DFT results

V8W (I4/mmm, #139) was studied in DFT (r2SCAN), where its volume equals 14 Å³ per atom. Experiment gives Cs3Mo6O2(PO4)2(P2O7)4 (P-1) a volume of 14.70 Å³/atom (diffraction). Cs3Mo6O2(PO4)2(P2O7)4 (P-1, #2) was studied in r²SCAN+U, where its volume equals 15 Å³ per atom. Within r²SCAN+U, Sr4MnRe2O12 (R-3m, #166) is found to have a volume of 13 Å³ per atom. MnCu4Sn (F-43m) was studied in DFT (r2SCAN), where its volume equals 14 Å³ per atom. Within DFT (r2SCAN), KBeH3 (P2_1/c, #14) is found to have a volume of 13 Å³ per atom. Within r²SCAN+U, Sr2BiFeO6 (Fm-3m) is found to have a volume of 13 Å³ per atom. Within DFT (r2SCAN), Sc6GeC2S3 (C2/m, #12) is found to have a volume of 17 Å³ per atom. Within DFT (r2SCAN), Ti5TaSb2 (P-4m2, #115) is found to have a volume of 18 Å³ per atom. Within DFT (r2SCAN), SrScRh6B4 (Pmmm, #47) is found to have a volume of 13 Å³ per atom. CsCl-type CaHg was studied in DFT (r2SCAN), where its volume equals 26 Å³ per atom. AlTe2 (C2/m, #12) was studied in r²SCAN+rVV10, where its volume equals 31 Å³ per atom. Gd4Si2O7Se3 (I4_1/amd, #141) was studied in DFT (r2SCAN), where its volume equals 16 Å³ per atom. Ca2AlNbO6 (I4/m) was studied in DFT (r2SCAN), where its volume equals 11 Å³ per atom. La5RuPb3 (P63/mcm) was studied in DFT (r2SCAN), where its volume equals 33 Å³ per atom. As measured, C4H6O2S2 (P-1) has a volume of 10.92 Å³/atom (153 K, diffraction). C4H6O2S2 (P-1) was studied in r²SCAN+rVV10, where its volume equals 10 Å³ per atom. Within DFT (r2SCAN), Y5Ru2Bi (I4/mcm, #140) is found to have a volume of 26 Å³ per atom. Within DFT (r2SCAN), CrRhAl2 (Fm-3m, #225) is found to have a volume of 14 Å³ per atom. NaRhUS3 (Cmcm, #63) was studied in DFT (r2SCAN), where its volume equals 21 Å³ per atom. Within r²SCAN+rVV10, BaCuAs (I41md) is found to have a volume of 24 Å³ per atom. Within r²SCAN+rVV10, Rb2PbMgCl6 (Fm-3m, #225) is found to have a volume of 29 Å³ per atom. Within DFT (r2SCAN), Sr3Mg7Ga4 (C2/m, #12) is found to have a volume of 25 Å³ per atom. Bi2ZnMnO6 (P4mm, #99) was studied in r²SCAN+U, where its volume equals 13 Å³ per atom. Within r²SCAN+rVV10, Tl3Cu2Br7 (I4/mmm, #139) is found to have a volume of 28 Å³ per atom. Ag7ZnGa2Sn2 (Cmmm, #65) was studied in DFT (r2SCAN), where its volume equals 19 Å³ per atom.